DFT results

## ZrGe2SiO8 [Amm2]
hybrid DFT (HSE06) results
remark: doubtful: it includes the strain energy of another functional's geometry
energy per atom referenced to the Pmmm atomic arrangement: -21.42 meV atom⁻¹

## CrSe2, sheet, on the lattice of VSe2
DFT (PBEsol) results
work function: 5.16 eV

## Sc2YN3 [P-3m1]
DFT (r2SCAN) results
remark: doubtful: it includes the strain energy of another functional's geometry
formation energy per atom: -2.10 eV/atom

## SnGe [Cm], +0.5% (001) biaxial strain
DFT (PBE) results
N(E) within ~0.2 eV of E_F: 0.437 states/eV per atom
energy relative to the unstrained structure: 0.339 meV atom⁻¹
mean in-plane normal stress in the tension-positive convention: 0.496 GPa

## thallium gallium ditelluride (TlGaTe2), nanosheet, uniaxial ΔL/L_0 = -1.5% along the in-plane direction orthogonal to a shortest lattice vector
HSE06@PBE results
remark: doubtful
CBM depth below vacuum: 3.82 eV

## AsCl3 [P212121]
MACE-MPA-0+D3(BJ) (machine-learned potential) results
atomic volume: 30.2 Å3/atom

## columbium (Nb)
DFT (PBE) results
atomic volume: 18.1 Å3/atom
expt.: volume 18.07 Å³/atom (diffraction)

## H2Mg2SiO5 [Imm2], +1% (001) biaxial strain
DFT (r2SCAN) results
longest Si–neighbour distance in the first coordination sphere: 1.647 angstrom
out-of-plane strain normal to (001): -0.965 %

## aluminium antimonide (AlSb) [Pmmn], -1.6% (100) biaxial strain
DFT (PBEsol) results
lowest q = 0 optical phonon frequency ν_opt (minus sign if imaginary): -34.55 cm^-1

## Mo3W [Pmma]
PET-MAD-S 1.6 (machine-learned potential) results
lowest q = 0 optical phonon frequency ν_opt (minus sign if imaginary): 93.49 cm^-1

## barium diazenide (BaN2) [I4/mmm]
PET-OMAD-S (machine-learned potential) results
atomic volume: 17.9 Å3/atom
expt.: BaN2 (C2/c): volume 18.37 Å³/atom (295 K, diffraction)

## elemental cadmium (Cd) [P6/mmm]
PBE+D3 results
calculated VBM–CBM gap: 0.00 eV
expt.: Cd (phase not stated): band gap 0 eV (metallic, no gap)

## AlGa2NP2 [Imm2], at p = 20 GPa
PBE+D3(BJ) results
lowest q = 0 optical phonon frequency ν_opt (minus sign if imaginary): 51.22 cm^-1

## AlGaInP3 [P3m1], +2% biaxial strain parallel to (10-10), zero out-of-plane strain
DFT (PBE) results
energy relative to the unstrained structure: 9.146 meV atom⁻¹
mean in-plane normal stress in the tension-positive convention: 3.140 GPa

## KBa2Fe3O6 [Fmmm]
PBE+U results
atomic volume: 16.6 Å3/atom

## V3Bi3N8 [Pm]
PET-OMat-S (machine-learned potential) results
atomic volume: 16.3 Å3/atom